Computed values

SrGa₄O₇ (C2/c), -0.8% uniaxial strain along [001] by GGA-PBEsol → calculated minimum direct energy gap 2.555 eV
InAl2GaAs2Sb2 (Pm) by QSGW → calculated minimum direct energy gap 1.134 eV
Cs₂SnCl₂I₂ (I4/mmm) by LDA → calculated minimum direct energy gap 1.440 eV [experiment: optical gap = 2.62 eV]
Mg₄Zn₂S₃Se₃ (P3m1), on the lattice of Cd4Zn2S3Se3 by r²SCAN → calculated minimum direct energy gap 2.301 eV
Mo₃S₅Te (P31m) by rSCAN → calculated minimum direct energy gap 0.801 eV
silicon disulfide (P4₂/nmc), on the lattice of GeS2 by LDA → calculated minimum direct energy gap 1.696 eV
RbTlS5 (Cm) by DD-PBE0 → calculated minimum direct energy gap 3.158 eV
Li₄AgAu₃S₄ (C2/m) by r²SCAN → calculated minimum direct energy gap 1.752 eV
MgZn4S4Te (R3m) by HSE → calculated minimum direct energy gap 1.254 eV
CuGa₃As₂Se₂ (P4̄m2), at 1.5 GPa by r²SCAN → calculated minimum direct energy gap 0.408 eV
HgGa₄P₄Se (R3m), on the lattice of HgGa4As4Se by GW (G0W0 from r2SCAN) (remark: doubtful: the k-mesh, or the interpolation on it, may be too coarse) → calculated minimum direct energy gap 1.023 eV
GaAl₂As₃ (C222), on the lattice of GaAl2P3 by r²SCAN → calculated minimum direct energy gap 1.647 eV
GePb₂Te₃ (P3̄m1) by r2SCAN0 → calculated minimum direct energy gap 1.707 eV
HfTi2C3 (P3m1) by DD-RSH-CAM → calculated minimum direct energy gap 0.958 eV
Ag₂InAlS₂Se₂ (P1) by r2SCAN50 → calculated minimum direct energy gap 4.605 eV
HfPtSi (F-43m) by HSE → calculated minimum direct energy gap 2.727 eV